{"formula": "calcite-type VBO3", "xc": "PBE+D3", "lattice constant a [Å]": 4.619, "lattice constant c [Å]": 14.503, "expt.": "a = 4.573, c = 14.32 Å (diffraction)"}
{"formula": "pyrite-type PtSb2", "sg": "Pa-3", "xc": "HSE06", "elastic constant C33 [GPa]": 259, "elastic constant C44 [GPa]": 60.8, "elastic constant C66 [GPa]": 60.8, "expt.": "C44 59 GPa (pyrite, single crystal, 298 K, ultrasonic pulse-echo)"}